DFT results

| Crystal | Symmetry | Case | Theory | Remark | Result | experiment |
|---|---|---|---|---|---|---|
| CaCd2Sb2 | P-3m1 | - | HSE06@PBE | doubtful: the step to a band edge, which was taken from another method's bands, may not hold here | calculated E_gap 0.57 eV | - |
| Sr2MgWO6 | I4/m | - | DFT (LDA) | - | calculated E_gap 2.92 eV | optical gap = 3.6 eV (onset of absorption, approximate) |
| trigonal WTaSe2Te2 | P3m1 | arsenic atom occupying a tellurium lattice site (next to 3 Ta), 1 in 8 | PBE+D3(BJ) | - | DOS within ~0.4 eV of EF 0.472 states/eV per atom | - |
| InCl | Cmcm | (001) surface, 15.8 Å film | DFT (r2SCAN) | - | calculated minimum vertical band gap 1.937 eV | - |
| trigonal Ag2Li | P-3m1 | (0001)-oriented surface, 13.7 Å film | optB88-vdW | - | DOS within ~0.2 eV of EF 0.295 states/eV per atom | - |
| monoclinic Sb4Se3Te3 | C2/m | (010)-oriented surface, 8.3 Å film | hybrid DFT (HSE06) | - | electron affinity χ 3.89 eV | - |
| orthorhombic Cd3SeS2 | Imm2 | (100)-oriented surface, 10.4 Å film | DFT (r2SCAN) | - | mean nearest-neighbor separation 2.521 angstrom; film thickness (nucleus to nucleus) 8.956 angstrom; minimum interatomic distance 2.459 angstrom | - |
| cinnabar HgTe | P3_121 | - | DFT (PBEsol) | - | atomic volume 30.0 Å³ per atom | HgTe (F-43m): volume = 33.85 Å³/atom (diffraction) |
| monoclinic LuYLa2O6 | Cm | - | DFT (PBE) | doubtful | harmonic average of the effective mass of holes over crystal directions 1.162 m_0 | - |
| Nb | Im-3m | - | DFT (PBEsol) | - | DOS within ~0.2 eV of EF 1.525 states/eV per atom; Fermi velocity averaged over the Fermi surface 5.565 10⁵ m/s | - |
| MoSSe | Cm | sheet, 5 layers | PBE+D3(BJ) | doubtful | electron affinity χ 4.36 eV | - |
| monoclinic ZrHf2S6 | C2/m | - | PBE+D3(BJ) | - | length of lattice vector a 18.75 angstrom; b lattice parameter 3.612 angstrom; c-axis lattice parameter 5.742 angstrom; ρ_calc 5.470 g/cm^3; mean nearest-neighbor separation 2.537 angstrom; lattice parameter β (conventional cell) 90.02 degrees | - |
| cubic SrF2 | Fm-3m | (111)-oriented surface, 13.5 Å film | PBEsol+D3(BJ) | - | calculated E_gap 6.31 eV | - |
| W2Mo2SeTe7 | Pm | Bi substituting for Te (site 5 of 7), 1 in 14 | optB88-vdW | - | DOS within ~0.4 eV of EF 0.351 states/eV per atom | - |
| rocksalt HfC | - | - | WC | - | DOS within ~0.4 eV of EF 0.143 states/eV per atom | - |
| alpha-quartz GeO2 | P3121 | - | PBE0 | - | calculated E_gap 6.08 eV | band gap = 6.6 eV (hexagonal, quartz type) |
| cubic SnGe7 | P-43m | - | DFT (LDA) | - | polycrystalline longitudinal sound velocity 4.820 km s⁻¹; polycrystalline transverse sound velocity 2.914 km s⁻¹; Debye temperature from elastic constants 336.3 K | - |
| orthorhombic AlCsBr4 | Pnma | neutral bromine self-interstitial, 24-atom cell | PBE+D4 | - | cell spin magnetic moment 1 μ_B; maximum spin magnetic moment on a single atom 0.440 μ_B | - |
| hexagonal close-packed Cd | - | (10-11)-oriented surface, 9.5 Å film | DFT (PBE) | doubtful: the cells may differ in a second way, such as a distortion that only some of them made, so their differences needn't come from the stated change | film thickness (nucleus to nucleus) 8.357 angstrom | - |
| orthorhombic ZnMg2O3 | Immm | arsenic atom occupying an oxygen lattice site (site 1 of 2), 16.7% As | HSE03 | - | calculated largest spacing between adjacent energy levels near the Fermi level 0.605 eV; calculated highest occupied to lowest unoccupied eigenvalue gap 0.421 eV; cell spin magnetic moment 1 μ_B; maximum spin magnetic moment on a single atom 0.347 μ_B | - |
| Li2TaSbO6 | R-3 | neutral Li vacancy, 40-atom cell | DFT (PBE) | - | cell spin magnetic moment 0.999 μ_B; maximum spin magnetic moment on a single atom 0.108 μ_B | - |
| SnSiO4 | P-421m | (001) surface, 11.9 Å film | DFT (PBE) | - | surface energy γ 2.29 J/m^2 | - |
| monoclinic ZnMg2CdO4 | Pm | neutral cadmium self-interstitial, 32-atom cell, from the pure elements | DFT (PBEsol) | - | E_f 2.98 eV | - |
| orthorhombic SnNi3 | Pmmn | neutral nickel-site vacancy (site 2 of 2), 32-atom cell, Sn-rich | PET-OMAD-S (machine-learned potential) | - | E_f 0.51 eV | - |